First-principles data

ZrV5 (space group Cmmm) / PBEsol / lowest zone-centre optic mode frequency (negative when imaginary): 52.79 1/cm
CaCu4In (space group F-43m), +1.5% axial strain along [001] at fixed cross-section / HSE03 / lowest zone-centre optic mode frequency (negative when imaginary): 94.18 1/cm
In3Al2N2P3 (space group R3m), +1.2% strain applied along the [1-100] axis / PET-OMAD-S (machine-learned potential) / lowest zone-centre optic mode frequency (negative when imaginary): 38.62 1/cm
ScGa4AlP6 (space group P3m1) / PET-OMat-S (machine-learned potential) / lowest zone-centre optic mode frequency (negative when imaginary): 26.40 1/cm
La2GaSi2 (space group Immm) / PET-MAD-S 1.6 (machine-learned potential) / lowest zone-centre optic mode frequency (negative when imaginary): 79.43 1/cm
HgBe4S5 (space group I-4m2) / PBEsol / lowest zone-centre optic mode frequency (negative when imaginary): 34.27 1/cm / relative permittivity ε_r (electronic contribution, averaged over directions): 6.240 / zero-frequency electronic refractive index (directional average): 2.498 / double refraction (n_e − n_o): 0.054
VPd2 (space group Immm) / PBEsol / lowest zone-centre optic mode frequency (negative when imaginary): 141.3 1/cm
NaBeAs (space group P-6m2) / PET-OMat-S+D3(BJ) (machine-learned potential) / lowest zone-centre optic mode frequency (negative when imaginary): 145.2 1/cm / directionally averaged lattice thermal conductivity κ_L at 300 K: 12.13 W/mK / lattice thermal conductivity perpendicular to the c axis at 300 K: 16.70 W/mK / c-axis κ_lat at 300 K: 2.991 W/mK / mean phonon thermal conductivity κ_ph at 300 K, excluding phonon-isotope scattering: 12.13 W/mK
MgCoGe (space group P4/nmm), biaxially strained by +1.5% in the (001) plane / HSE06 / lowest zone-centre optic mode frequency (negative when imaginary): 148.0 1/cm
infinite-layer CaCuO2, +2% strain applied along the [100] axis / HSE06 / lowest zone-centre optic mode frequency (negative when imaginary): 149.6 1/cm
dicobalt boride (space group I4/mcm), biaxially strained by -0.8% in the (001) plane / r2SCAN / lowest zone-centre optic mode frequency (negative when imaginary): 143.4 1/cm
Sc6TeSe12 (space group R-3) / SevenNet-0 (machine-learned potential) / lowest zone-centre optic mode frequency (negative when imaginary): 43.28 1/cm
CoGe2N2S2 (space group C2/m), pressure: 2 GPa / rVV10 / lowest zone-centre optic mode frequency (negative when imaginary): 133.1 1/cm
MoPt2 (space group I4/mmm), fixed TaPt2 cell / PBEsol / lowest zone-centre optic mode frequency (negative when imaginary): 58.93 1/cm
La2Ge2Se (space group R-3m), on the lattice of La2Ge2Te / PBEsol / lowest zone-centre optic mode frequency (negative when imaginary): 76.74 1/cm
Sn5GeSi3C (space group Cm) / r2SCAN / lowest zone-centre optic mode frequency (negative when imaginary): 55.08 1/cm
InGa2Se2 (space group Cm), fixed InGa2Te2 cell / r2SCAN / lowest zone-centre optic mode frequency (negative when imaginary): 12.86 1/cm
lanthanum scandate (space group R-3) / PBEsol / lowest zone-centre optic mode frequency (negative when imaginary): 127.8 1/cm / relative permittivity ε_r (electronic contribution, averaged over directions): 4.815 / zero-frequency electronic refractive index (directional average): 2.194 / double refraction (n_e − n_o): -0.049; vs observed: LaScO3 (Pnma): refractive index 2.11 (film, ellipsometry at 400 nm)
GaAl6As5P2 (space group R3m) / r2SCAN / lowest zone-centre optic mode frequency (negative when imaginary): 41.99 1/cm / directionally averaged lattice thermal conductivity κ_L at 300 K: 43.52 W/mK / lattice thermal conductivity perpendicular to the c axis at 300 K: 51.03 W/mK / c-axis κ_lat at 300 K: 28.48 W/mK / mean phonon thermal conductivity κ_ph at 300 K, excluding phonon-isotope scattering: 43.84 W/mK
SnSi2Ge3 (space group Cm), biaxially strained by +1% in the (001) plane / PET-OMAD-S (machine-learned potential) / lowest zone-centre optic mode frequency (negative when imaginary): 64.51 1/cm
TaCr2Mn (space group F-43m), biaxially strained by -1.2% in the (111) plane / PET-OMat-S (machine-learned potential) / lowest zone-centre optic mode frequency (negative when imaginary): 226.0 1/cm
Be2Hg4TeSe5 (space group Cm), biaxially strained by -4.5% in the (001) plane / r2SCAN / lowest zone-centre optic mode frequency (negative when imaginary): 23.66 1/cm
CaZn3SeTe3 (space group R3m) / r2SCAN / lowest zone-centre optic mode frequency (negative when imaginary): 21.21 1/cm / relative permittivity ε_r (electronic contribution, averaged over directions): 6.540 / zero-frequency electronic refractive index (directional average): 2.557
Rb2InBiI6 (space group R-3) / r2SCAN / lowest zone-centre optic mode frequency (negative when imaginary): 21.37 1/cm
cubic boron nitride, +1.2% strain applied along the [001] axis / HSE06 / lowest zone-centre optic mode frequency (negative when imaginary): 1066 1/cm
MoGeO2 (space group R-3m) / r2SCAN / lowest zone-centre optic mode frequency (negative when imaginary): 81.41 1/cm
NaHgBiS4 (space group I-4) / r2SCAN / lowest zone-centre optic mode frequency (negative when imaginary): 33.16 1/cm
θ-tantalum nitride (space group P-6m2) / PET-MAD-S 1.6 (machine-learned potential) / lowest zone-centre optic mode frequency (negative when imaginary): 496.4 1/cm
NaCd2GaO4 (space group I-42m) / r2SCAN / lowest zone-centre optic mode frequency (negative when imaginary): 95.21 1/cm
SrCa2SSe2 (space group Immm) / HSE06 / lowest zone-centre optic mode frequency (negative when imaginary): 109.4 1/cm
Hf2AlN3 (space group Immm) / PET-OMat-S (machine-learned potential) / lowest zone-centre optic mode frequency (negative when imaginary): 131.7 1/cm
VTiSiC3 (space group P3m1), +2.4% shear strain between [11-20] and [1-100] / PET-OMAD-S (machine-learned potential) / lowest zone-centre optic mode frequency (negative when imaginary): 114.4 1/cm